DFT results

According to AM05, Al4IrPt4Rh (space group C2/m) has a V/N of 15 Å^3/atom.
At the GGA-PBEsol level, Al2CuNi (space group I-4m2) shows a V/N of 12 Å^3/atom.
According to HSE, HfPd (space group P4/nmm) has a V/N of 18 Å^3/atom.
According to rMS-RPBEl, LaCu2Al3 (space group P6/mmm) has a V/N of 18 Å^3/atom.
According to r²SCAN, CrNi5 (space group Cmmm) has a V/N of 11 Å^3/atom.
At the DFT-LDA level, CsF5GaRb (space group Pmmm) shows a V/N of 19 Å^3/atom.
According to PET-OMat-S (machine-learned potential), Ti3Ag4 (space group I4/mmm) has a V/N of 17 Å^3/atom.
According to PBEsol0, calcium oxide has a V/N of 14 Å^3/atom. Experiment gives it a volume of 13.94 Å³/atom (298 K, diffraction).
According to r²SCAN+SOC, CuPtTi (space group P4/nmm) has a V/N of 15 Å^3/atom.
According to HISS+SOC, PdSn2 (space group Pnnm) has a V/N of 22 Å^3/atom. Measurements on PdSn2 (I41/acd) find a volume of 21.37 Å³/atom (diffraction).
According to BEEF-vdW, tricopper silicide (space group Cmmm) has a V/N of 12 Å^3/atom.
At the N12 level, MgSn8 (space group I4/mmm) shows a V/N of 25 Å^3/atom.
According to r²SCAN+D3(BJ), CuO2Sc (space group P-42_1m) has a V/N of 11 Å^3/atom. Measurements on CuO2Sc (P63/mmc) find a volume of 12.78 Å³/atom (11 K, diffraction).
At the HSE level, Ca2O5RbTa (space group Immm) shows a V/N of 15 Å^3/atom.
According to r²SCAN, MgSe2 (space group Pnnm) has a V/N of 23 Å^3/atom.
According to DFT-LDA, AlGaSSe2 (space group Cc) (-3% biaxial strain parallel to (001)) has a V/N of 22 Å^3/atom.
At the r²SCAN+SOC level, Nb3Sb (space group Pm-3n) shows a V/N of 18 Å^3/atom. In the lab, it shows a volume of 18.24 Å³/atom (diffraction).
According to GGA-PBEsol, Ba10CaLa (space group I4/mmm) (-1% biaxial strain in the (100) plane) has a V/N of 53 Å^3/atom.
At the HSE level, MgRh2Zn (space group Fm-3m) shows a V/N of 14 Å^3/atom.
At the GGA-PBEsol level, ordered Mg0.5Zn0.25Cd0.25Se (space group Cm) shows a V/N of 26 Å^3/atom.
At the N12 level, Ga2LaNi2Sc (space group C2/m) shows a V/N of 18 Å^3/atom.
At the TM level, O4Pb2Ta (space group I4/mmm) (pressure: 2 GPa) shows a V/N of 15 Å^3/atom.
According to r²SCAN+SOC, Ga2IrSc (space group Cmcm) (pressure: 6 GPa) has a V/N of 16 Å^3/atom.
According to r²SCAN, Fr2RbK3H6 (space group Cm) has a V/N of 27 Å^3/atom.
At the GGA-PBEsol level, Ca2LaO6Ta (space group C2/m) shows a V/N of 14 Å^3/atom.
At the r²SCAN+rVV10 level, PbSi3C3Sn (space group Pm) (-1% biaxial strain in the (001) plane) shows a V/N of 16 Å^3/atom.
At the r²SCAN level, rhombohedral YOF (space group R-3m) shows a V/N of 13 Å^3/atom. Experiment gives it a volume of 13.10 Å³/atom (diffraction).
According to GGA-PBEsol, TiV2W (space group Fm-3m) (pressure: 3 GPa) has a V/N of 14 Å^3/atom.
According to GGA-PBEsol, Sc2HfO4 (space group Cmmm) has a V/N of 12 Å^3/atom.
According to PET-OMat-S (machine-learned potential), Ti4RhPd (space group P4/mmm) (-2% biaxial strain in the (001) plane) has a V/N of 16 Å^3/atom.
At the GGA-PBEsol level, Cd2PbSeSnTe3 (space group Pm) shows a V/N of 33 Å^3/atom.
According to GGA-PBEsol, La2Ag2O5 (space group C2/m) (-3% biaxial strain in the (100) plane) has a V/N of 14 Å^3/atom.